Computed values

We ran r²SCAN+rVV10 on Re₂Se₃Te (P6̄m2) (remark: without LO-TO splitting) and found that its highest zone-center phonon frequency is 266 cm⁻¹.

We ran rVV10 on Eu4AgAs (Cmmm) (remark: without LO-TO splitting) and found that its highest zone-center phonon frequency is 119 cm⁻¹.

We ran DFT-PBEsol on WSe3 (Im-3) (-1% biaxial strain in the (001) plane) (remark: without LO-TO splitting) and found that its highest zone-center phonon frequency is 281 cm⁻¹.

When HfZrTiN₃ (P6₃mc) is calculated with PET-OMat-S (machine-learned potential) (remark: without LO-TO splitting), the highest zone-center phonon frequency is 649 cm⁻¹.

When CuInAl3GaSe8 (R3m) is calculated with DFT-PBEsol (remark: without LO-TO splitting), the highest zone-center phonon frequency is 359 cm⁻¹.

When CuMnAs (P4/nmm) (-3% biaxial strain parallel to (001)) is calculated with DFT-r2SCAN (remark: not the ground state; doubtful: it relaxed to a cell whose proportions differ from the given one's by over 8%; without LO-TO splitting), the highest zone-center phonon frequency is 211 cm⁻¹.

When HfTiSi (P4/nmm) (+1.6% uniaxial strain along [110]) is calculated with DFT-r2SCAN (remark: without LO-TO splitting), the highest zone-center phonon frequency is 363 cm⁻¹.

Experimentally, unstrained ScSbNi2O6 (R3) has a highest zone-centre phonon of 723 cm⁻¹ (polycrystal, unpolarised Raman). When ScSbNi₂O₆ (R3) (-1% biaxial strain parallel to (112̄0)) is calculated with SevenNet-l3i5 (machine-learned potential) (remark: not the ground state; without LO-TO splitting), the highest zone-center phonon frequency is 674 cm⁻¹.

When MoAg₂Cu (I4/mmm) is calculated with MACE-MPA-0 (machine-learned potential) (remark: without LO-TO splitting), the highest zone-center phonon frequency is 187 cm⁻¹.

We ran MACE-MPA-0 (machine-learned potential) on Ti₃RuPd₄ (P4/mmm) (remark: without LO-TO splitting) and found that its highest zone-center phonon frequency is 265 cm⁻¹.

When MgZrF₆ (R3̄) is calculated with PET-MAD-S 1.6 (machine-learned potential) (remark: without LO-TO splitting), the highest zone-center phonon frequency is 622 cm⁻¹.

When PdPt₃Zn₄ (P4/mmm) (lattice fixed to that of PdAu₃Zn₄) is calculated with DFT-PBEsol (remark: without LO-TO splitting), the highest zone-center phonon frequency is 176 cm⁻¹.